Computed values

- Hf₁₈Cu₂₄Si₁₂C (#38), no spin: r²SCAN volume 14.8 Å³ per atom
- Nd₅GeS₄ (#87): r2SCAN+rVV10 volume 24.5 Å³ per atom
- Ag5Au4Zn2 (P2/m): r²SCAN volume 17.1 Å³ per atom
- LuGaO3 (P63cm): r²SCAN volume 11.8 Å³ per atom
- YAl₃Ge₃ (#148): r2SCAN+rVV10 volume 21.7 Å³ per atom
- P (#12): r2SCAN+rVV10 volume 25.9 Å³ per atom; vs measured: P (Cmce): volume = 19.03 Å³/atom (293 K, diffraction)
- Ca₃NiMnO₆ (#167): r²SCAN volume 11.4 Å³ per atom
- Fe₆₄GeSi₆₃ (#221), no spin: r²SCAN volume 10.2 Å³ per atom
- In2S5 (P21/c): r²SCAN volume 28.5 Å³ per atom
- ZnGa2SiN4 (I-42m): r²SCAN volume 10.8 Å³ per atom
- Sr₁₂Bi₁₂O₃₂(SO₄) (#1), no spin: r²SCAN volume 16.4 Å³ per atom
- ZnSb₂O₄ (#135): HSE volume 15.8 Å³ per atom; vs measured: volume = 15.28 Å³/atom (diffraction)
- Ac(CN₂)Cl (#11): r2SCAN+rVV10 volume 17.1 Å³ per atom
- La₅InSe₄ (#87): r2SCAN+rVV10 volume 29.6 Å³ per atom
- Sr16Co7MnTe8O48 (P-1): r2SCAN+U volume 12.7 Å³ per atom
- Na₂HgSiTe₄ (#5): r2SCAN+rVV10 volume 32.3 Å³ per atom